First-principles data

crystal  space group  case  method  remark  result  expt.
(010) BaSi2 surface  C2/m  film thickness 6.3 Å  MS1  doubtful: it includes the strain energy of another functional's geometry  surface energy 0.5 J/m2  -
MoCu3Se4  P-43m  neutral Se vacancy, 32-atom cell  r²SCAN+D3(BJ)  doubtful: the average over energy may be far from the value at the Fermi level itself, and can even change the other way  density of states within about 0.4 eV of the Fermi energy 0.555 states/eV per atom  -
Au4Ba2GaGe3  P-4m2  neutral vacant Ba site, calculated in a cell of 30 atoms  HSE12s  doubtful: the average over energy may be far from the value at the Fermi level itself, and can even change the other way  density of states within about 0.4 eV of the Fermi energy 0.426 states/eV per atom  -
(001) CrIr4 surface  I4/m  film thickness 5.7 Å  r²SCAN+rVV10  doubtful: it includes the strain energy of another functional's geometry  surface energy 3.3 J/m2  -
NbMoSi  Pnma  (001) surface, 4.0 Å film  DFT (PBEsol)  -  surface energy 2.7 J/m2  -
CrO4Sn  I-4m2  neutral vacant Sn site, 30-site supercell, all Δμ = 0 relative to the elemental phases  DFT (r2SCAN)  -  formation enthalpy 6.1 eV  -
Ti2FeRh5B2  P4/mbm  neutral Rh vacancy (4-fold site), 40-atom cell, from the pure elements  r²SCAN+rVV10  doubtful: it includes the strain energy of another functional's geometry  formation enthalpy 2.0 eV  -
BFe  Pnma  -  DFT (PBEsol)  -  total magnetic moment per atom 0.6 μ_B/atom  saturation moment per atom = 0.55 μB (beta-BFe type, 4 K, magnetometry)